First-principles data

CoPd$_2$PtTe$_6$ [R$\bar{3}$], at 2 GPa; r²SCAN+rVV10; average volume per atom 22.3 Å^3/atom
Hf3Pt [Pm-3n]; MACE-MPA-0 (machine-learned potential) (remark: without LO-TO splitting); highest optical phonon frequency at Γ 134 1/cm
MoPdGe2Si2 [R-3m]; GGA-PBEsol; density of states within about 0.2 eV of the Fermi energy 0.578 states/eV per atom
KBa$_2$O$_6$I [R$\bar{3}$], +0.8% uniaxial strain along [11-20]; HSE (remark: doubtful: the cells may differ in a second way, such as a distortion that only some of them made, so their differences needn't come from the stated change); computed electronic band gap 4.77 eV
IrNi3Ti6Al2 [P3m1]; GGA-PBEsol; magnetic moment 0.03 Bohr magnetons per atom
C2N4O4Te3 [C2/c], +3% uniaxial strain along [100], other dimensions held; HSE06+D3; computed electronic band gap 1.32 eV
IrCu$_5$ [P4/mmm]; LDA; density of states within about 0.2 eV of the Fermi energy 0.644 states/eV per atom
Y$_4$AlSiNO$_8$ [P2$_1$/c]; HSE; computed electronic band gap 5.26 eV; vs experimental value: band gap = 4.56 eV (powder, 295 K, diffuse reflectance)
YGeTaO$_6$ [P$\bar{3}$1m]; GGA-PBEsol; E$_f$ -2.76 eV atom⁻¹
Ir5CoAl4 [P4/mmm]; LDA (remark: doubtful: it includes the strain energy of another functional's geometry); E$_f$ -0.67 eV atom⁻¹
TiSi$_3$O$_8$ [P2/m]; revTPSS; electron effective mass m* 1.09 m₀
C$_{36}$H$_{22}$Br$_3$N$_{10}$ [P$\bar{1}$], at 0.5 GPa; MS-PBEl; highest spin moment of any atom 0.099 μB